Formula, Symmetry, System, Method, Result, experiment
2H-PbI2, P-3m1, -, r²SCAN+D3(BJ), cell volume per atom 42.9 A^3/atom, volume 41.79 Å³/atom (diffraction)
cubic BaTiO3, Pm-3m, -, HSEsol, calculated bandgap 3.14 eV, "band gap 3.41 eV (thermal gap from high-temperature equilibrium conductivity (above 600 C), conductivity minimum vs PO2)"
NbMnGe, P-62m, "(10-10) surface, 5.5 Å film", DFT (PBE), magnetic moment 0.50 μB/atom, -
IrSn2, Fm-3m, "(110) surface plane, 6.7 Å film", DFT (PBEsol), calculated bandgap 0.00 eV, "bulk IrSn2 (Fm-3m): band gap 0 eV (a metal, no gap)"
Sc3Al2GaN6, R3, "neutral Sc vacancy, 24-atom cell, from the pure elements", DFT (PBE), defect formation energy 9.63 eV, -
Ru2GaBi, P21, -, DFT (PBEsol), cell parameter a 5.066 Å; b 5.117 Å; length of lattice vector c 5.070 Å; theoretical density 12.15 g/cc; mean nearest-neighbour distance 2.573 Å; β (conventional cell) 91.35 degrees, -
1T-HfSe2, -, "2D form, 2 layers", HSE06@PBE, electron affinity (EA) 4.69 eV, -
GeC, R-3m, "(11-20) surface plane, 9.8 Å film", PET-OMat-S (machine-learned potential), surface formation energy 1.49 J/m², -
InAlN2, P3m1, "neutral N interstitial, 36-atom cell", DFT (PBEsol), greatest distance moved by any host atom 0.724 Å, -
WGeSi, C2/m, "(100) surface plane, 12.0 Å film", DFT (PBEsol), density of electronic states g(E) within roughly 0.2 eV on either side of the Fermi level 0.628 states/eV per atom, -
B4P3N, P-43m, "O substituting for P, 1 in 12", DFT (PBE), total spin magnetic moment of the cell 0.969 μ_B; maximum site-projected spin moment 0.266 μ_B, -
NiAl3, R-3m, "(11-20) surface plane, 7.0 Å film", DFT (PBEsol), density of electronic states g(E) within roughly 0.2 eV on either side of the Fermi level 0.510 states/eV per atom, -